First-principles data

With SevenNet-0 (machine-learned potential), we obtain for monoclinic TaNbO₄ (P2₁/c, No. 14) (-3% strain applied along the [100] axis) a total energy per atom referenced to zero strain of 3.740 meV/atom and a uniaxial stress (tension positive) of -3.175 GPa.

Calculations on orthorhombic TiBi₂S₆ (Fdd2, No. 43) with PBE yield a cell volume per atom of 35.6 Å^3/atom.

With r²SCAN+D3(BJ)-ATM, we obtain for monoclinic ZrTi₃O₈ (Cm, No. 8) (under biaxial strain of +2.4% in the (100) plane, other dimensions fixed) a total energy per atom referenced to zero strain of 17.59 meV/atom and a half-trace of the in-plane stress tensor (compression negative) of 8.758 GPa.

Calculations on tetragonal rutile SnO₂ (under biaxial strain of +3% in the (001) plane, other dimensions fixed) with HSE06@PBE yield a computed lowest direct band-gap energy E_dir of 2.414 eV. Measurements on unstrained SnO2 (P42/mnm) find a band gap of 3.6 eV (300 K, optical).

With r²SCAN+D3(BJ), we obtain for wurtzite CdTe (P6₃mc, No. 186) (initial space group Cmc21) a cell volume per atom of 34.4 Å^3/atom. Experiment gives CdTe (F-43m) a volume of 34.01 Å³/atom (diffraction).

With PET-OMat-S (machine-learned potential), we obtain for rhombohedral Ni₃Ru (R3̄m, No. 166) a heat of formation of 0.11 eV per atom.

Calculations on B2 RhAl with PBE yield a c44 of 108.9 GPa, a Poisson's ratio (Hill) of 0.299, a vL (polycrystal) of 6.306 km/s, a transverse acoustic velocity vT in polycrystalline form of 3.377 km/s and an elastic-constant Debye temperature TD of 471.1 K.

With PET-OMat-S (machine-learned potential), we obtain for hexagonal Ba₄OBr₆ (P6₃mc, No. 186) (-1.5% strain applied along the [0001] axis) a cell volume per atom of 34.9 Å^3/atom.

With LAK, we obtain for rhombohedral RhPt (R3̄m, No. 166) a DOS within ~0.2 eV of EF of 1.736 states/eV per atom and an average Fermi velocity of 4.088 10⁵ m/s.

With PBEsol, we obtain for hexagonal Ca₃Ag₃P₂Bi (P6̄, No. 174) an incompressibility of 71 GPa.

Calculations on orthorhombic SnGeO₄ (Pmn2₁, No. 31) ((001) biaxial strain, ε = -0.8%) with PBE yield a maximum first-shell Sn–neighbour separation r_max of 2.105 Å and a strain along the (001) plane normal of 0.936 %.

With PBE+D3(BJ), we obtain for Cu2WS2Se2 (Fmm2) (at 6 GPa) a cell volume per atom of 18.9 Å^3/atom.

Calculations on SrCaFe2O6 (P4/mmm) (+3% biaxial strain in the (100) plane) with PBE yield a cell volume per atom of 11.5 Å^3/atom.

With PBEsol, we obtain for trigonal BiScO₃ (P3m1, No. 156) a lowest optical-branch frequency at the BZ center (negative for an imaginary mode) of 98.68 cm^-1 and an orientationally averaged electronic relative permittivity εr,∞ of 7.055.

Calculations on tetragonal SbGa₂AlP₄ (P4̄m2, No. 115) with PBEsol yield a heat of formation of -0.13 eV per atom.

Calculations on rhombohedral Li₈PbO₆ (R3̄, No. 148) (-1.6% strain applied along the [0001] axis) with PBEsol yield an average electron effective mass of 0.69 m₀.